Computed values

Q: What does GGA-PBEsol give for KLaZr2O6 in Imm2?
A: The average volume per atom is 14 A^3/atom.

Task: estimate the AM05 result for AuGaMg<sub>2</sub>Se<sub>4</sub> in No. 121 (at 6 GPa).
Answer: average volume per atom 24 A^3/atom

Task: estimate the r²SCAN result for AlBP<sub>2</sub> in No. 156 (at 5 GPa).
Answer: average volume per atom 15 A^3/atom

Q: What does GGA-PBEsol give for thortveitite-type O<sub>7</sub>Sc<sub>2</sub>Si<sub>2</sub> (+1.2% isotropic strain within the (001) plane)?
A: The strain energy E<sub>s</sub> is 2.378 meV atom⁻¹ and the average in-plane stress (tensile positive) is 2.748 GPa.

Task: estimate the WC result for HgMg<sub>2</sub>Te<sub>4</sub>Zn in No. 115.
Answer: formation enthalpy -0.5 eV/atom

Q: What does GGA-PBEsol give for ordered BaSn<sub>0.5</sub>Ge<sub>0.5</sub> in No. 38?
A: The D(E) averaged from about 0.2 eV below to about 0.2 eV above E<sub>F</sub> is 0.387 states/eV per atom, the mean Fermi velocity ⟨v<sub>F</sub>⟩ is 3.016 10⁵ m/s, the isotropic shear modulus μ (Hill approximation) is 17.48 GPa, the Young's modulus E in the Hill approximation is 44.46 GPa, the isotropic Poisson ratio (VRH) is 0.272 and the longitudinal sound velocity v<sub>l</sub> (polycrystalline) is 3.173 km s⁻¹.

Task: estimate the r²SCAN result for GeHfO<sub>4</sub> in No. 88 (remark: without LO-TO splitting).
Answer: top zone-centre optical mode 800 1/cm

Q: What does r²SCAN give for rock-salt SrS in Fm-3m?
A: The cell length a is 6.047 angstrom, the crystallographic density D<sub>x</sub> is 3.596 g/cm3, the mean distance to the closest neighbouring atom is 3.023 angstrom and the average bond length from S to its 6 closest atoms is 3.023 angstrom.
Experiment gives SrS (Fm-3m) a = 6.02 Å and a density of 3.7 g/cm³ (NaCl type).

Q: What does MACE-MPA-0 (machine-learned potential) give for CHfN<sub>2</sub>Ta<sub>2</sub> in No. 107 (remark: without LO-TO splitting)?
A: The top zone-centre optical mode is 606 1/cm.

Task: estimate the GGA-PBEsol result for Au<sub>2</sub>CdS<sub>3</sub>SnTe in No. 8.
Answer: D(E) averaged from about 0.2 eV below to about 0.2 eV above E<sub>F</sub> 0.091 states/eV per atom

Task: estimate the GGA-PBEsol result for Ba<sub>2</sub>Bi<sub>2</sub>O<sub>2</sub>Se<sub>3</sub> in No. 12 (remark: without LO-TO splitting).
Answer: top zone-centre optical mode 518 1/cm

Q: What does GGA-PBEsol give for KRbSiF2Cl4 in Cm?
A: The theoretical VBM–CBM gap is 4.4 eV.